DFT results

We ran DFT-PBE on ZrBrCl (P4/nmm, tetragonal) and found that its average DOS within approximately ±0.2 eV of the Fermi level is 1.595 states/eV per atom.
We ran DFT-PBEsol on titanium(II) sulfide (P6₃/mmc, hexagonal) and found that its average DOS within approximately ±0.2 eV of the Fermi level is 0.605 states/eV per atom and its average vF is 2.704 10⁵ m/s.
When Mg₂CuZnO₄ (P4/mmm, tetragonal) (on the lattice of Mg2CdZnO4) is calculated with DFT-PBEsol, the average DOS within approximately ±0.2 eV of the Fermi level is 0.202 states/eV per atom and the largest single-site spin moment (m_max) is 0.000 Bohr magnetons.
We ran DFT-r2SCAN on WNb3 (P4/mmm) (+0.8% biaxial strain in the (100) plane) and found that its average DOS within approximately ±0.2 eV of the Fermi level is 1.086 states/eV per atom, its strain energy per atom is 0.727 meV atom⁻¹ and its mean in-plane normal stress in the tension-positive convention is 0.885 GPa.
We ran DFT-PBE on As₂CoNiO₆ (P4mm, tetragonal) and found that its average DOS within approximately ±0.2 eV of the Fermi level is 0.406 states/eV per atom, its degree of spin polarisation around EF is -41.75 % and its largest single-site spin moment (m_max) is 0.718 Bohr magnetons.
We ran r2SCAN+rVV10 on Zn₂Sn₂C₃ (R3m, rhombohedral) and found that its average DOS within approximately ±0.2 eV of the Fermi level is 0.124 states/eV per atom.
When RuPt2Ni (P4/mmm) (-3.6% uniaxial strain along [110]) is calculated with SCAN, the average DOS within approximately ±0.2 eV of the Fermi level is 1.292 states/eV per atom, the strain energy per atom is 27.79 meV atom⁻¹ and the uniaxial stress (tension positive) is -19.40 GPa.
We ran rev-vdW-DF2 on Cd₂AsBr (P-6m2, hexagonal) and found that its average DOS within approximately ±0.2 eV of the Fermi level is 0.258 states/eV per atom and its average vF is 4.340 10⁵ m/s.
When Si5C3 (Cm) (-2.4% biaxial strain in the (001) plane) is calculated with MS2, the average DOS within approximately ±0.2 eV of the Fermi level is 0.109 states/eV per atom.
When WTiO₄ (Cmmm, orthorhombic) (+3% biaxial strain in the (010) plane) is calculated with TPSS, the average DOS within approximately ±0.2 eV of the Fermi level is 0.677 states/eV per atom.
When LuTl3 (Pm-3m) is calculated with DFT-PBE (remark: doubtful), the average DOS within approximately ±0.2 eV of the Fermi level is 0.503 states/eV per atom.
We ran DFT-PBEsol on LaPd2 (P6/mmm) and found that its average DOS within approximately ±0.2 eV of the Fermi level is 0.615 states/eV per atom and its average vF is 4.151 10⁵ m/s.
When ordered SnS₀.₅Se₁.₅ (P3m1, trigonal) (on the lattice of Mo2SSe3) is calculated with PBE+D3(BJ), the average DOS within approximately ±0.2 eV of the Fermi level is 0.501 states/eV per atom.
We ran DFT-r2SCAN on nickel titanium (Pm-3m, cubic) (on the lattice of TiPt) and found that its average DOS within approximately ±0.2 eV of the Fermi level is 1.632 states/eV per atom, its average vF is 2.445 10⁵ m/s, its degree of spin polarisation around EF is 33.47 % and its largest single-site spin moment (m_max) is 0.536 Bohr magnetons.
When HfZr2TiSi4 (Pmm2) (at 12 GPa) is calculated with DFT-r2SCAN, the average DOS within approximately ±0.2 eV of the Fermi level is 0.426 states/eV per atom.
When Na2AgSn (P63/mmc) (+2.25% uniaxial strain along [0001]) is calculated with DFT-PBEsol, the average DOS within approximately ±0.2 eV of the Fermi level is 0.546 states/eV per atom.
We ran DFT-PBE on InMnO₃ (P6₃/mmc, hexagonal) (remark: not the ground state) and found that its average DOS within approximately ±0.2 eV of the Fermi level is 0.166 states/eV per atom, its degree of spin polarisation around EF is -8.77 % and its largest single-site spin moment (m_max) is 3.241 Bohr magnetons. When InMnO3 (hexagonal manganite, P63cm) is measured, the ordered moment is 3.25 μB (for Mn, 1.5 K, neutron powder diffraction).
We ran optB88-vdW on RuMn (Cmmm, orthorhombic) (remark: not the ground state) and found that its average DOS within approximately ±0.2 eV of the Fermi level is 1.393 states/eV per atom, its average vF is 3.360 10⁵ m/s, its degree of spin polarisation around EF is 41.04 % and its largest single-site spin moment (m_max) is 2.831 Bohr magnetons.
When δ′-dititanium nitride (-0.8% biaxial strain in the (001) plane) is calculated with DFT-PBEsol, the average DOS within approximately ±0.2 eV of the Fermi level is 0.398 states/eV per atom, the strain energy per atom is 2.517 meV atom⁻¹ and the mean in-plane normal stress in the tension-positive convention is -4.113 GPa.
We ran DFT-PBE on CaF2-type nickel disilicide (+2.4% biaxial strain in the (001) plane) and found that its average DOS within approximately ±0.2 eV of the Fermi level is 0.305 states/eV per atom, its average vF is 6.783 10⁵ m/s, its strain energy per atom is 6.398 meV atom⁻¹ and its mean in-plane normal stress in the tension-positive convention is 3.330 GPa.
We ran vdW-DF on a freestanding sheet of NbWSe₄ and found that its average DOS within approximately ±0.2 eV of the Fermi level is 0.558 states/eV per atom.
We ran r2SCAN+rVV10 on WPtS₂Se₂ (C2/m, monoclinic) (at 2 GPa) and found that its average DOS within approximately ±0.2 eV of the Fermi level is 0.424 states/eV per atom.
We ran PBE+SOC on CoIr₂Si₆ (P-3m1, trigonal) and found that its average DOS within approximately ±0.2 eV of the Fermi level is 0.331 states/eV per atom.
When Nb₂O₃Se (P3m1, trigonal) is calculated with DFT-r2SCAN, the average DOS within approximately ±0.2 eV of the Fermi level is 0.986 states/eV per atom.